Computed values

I2SeSr2 (space group P-3m1, trigonal) by PBEsol+D3(BJ) -> volume 36 Å³ per atom
ScPd2Ni (space group P4/mmm), no spin by PBEsol -> volume 14 Å³ per atom
diplatinum silicide (space group I4/mmm, tetragonal), ε_[110] = +2%, uniaxial by PBEsol -> volume 15 Å³ per atom [experimental value: unstrained Pt2Si (I4/mmm): volume = 15.49 Å³/atom (diffraction)]
TiCo2IrSi5 (space group P3m1), -1% biaxial strain in the (0001) plane by SevenNet-0 (machine-learned potential) -> volume 14 Å³ per atom